[DFT-r2SCAN] In3Ga2B2P7 in R3m, #160 (remark: doubtful: the gap is so narrow that the bands may be crossed or inverted): calculated smallest direct gap = 0.076 eV
[DFT-HSE06] MoSnS2Te2 in C2, #5: energy of formation = -0.2 eV/atom
[PET-MAD-S 1.6+D3(BJ) (machine-learned potential)] CsLiMgTe2 in I-4m2, #119: volume = 33 Å³/atom
[DFT-r2SCAN] Ca4N2ClI in R-3m, #166, under biaxial strain of -2.4% in the (11-20) plane: volume = 20 Å³/atom
[DFT-r2SCAN] K5AuI4 in C2/m, #12: energy of formation = -1.5 eV/atom
[DFT-PBEsol] Cr8Al3B in P422, #89: energy of formation = 0.2 eV/atom
[r²SCAN+SOC] Ge2Sn4SiC in Amm2, #38: density of states within about 0.4 eV of the Fermi level = 0.182 states/eV per atom
[DFT-r2SCAN] GeO2 in Ima2, #46, +2% strain along [100], no Poisson relaxation: static permittivity = 4; vs observed: unstrained GeO2 (P42/mnm): static permittivity 14.5 (single crystal, in the basal plane, infrared reflectance)